First-principles data

Ba2CrF6 (P-1)
functional: r²SCAN+U
mean atomic volume: 15.4 Å³/atom

ZnCo3Fe8O16 (P1, #1)
functional: r²SCAN+U
mean atomic volume: 10.7 Å³/atom

SrIr2Pt2Si4 (P42mc, #105)
functional: r2SCAN meta-GGA
mean atomic volume: 16.5 Å³/atom

thorium disulfide (P-62m, #189)
functional: r2SCAN meta-GGA
mean atomic volume: 22.5 Å³/atom
experiment: ThS2 (Pnma): volume 22.29 Å³/atom (diffraction)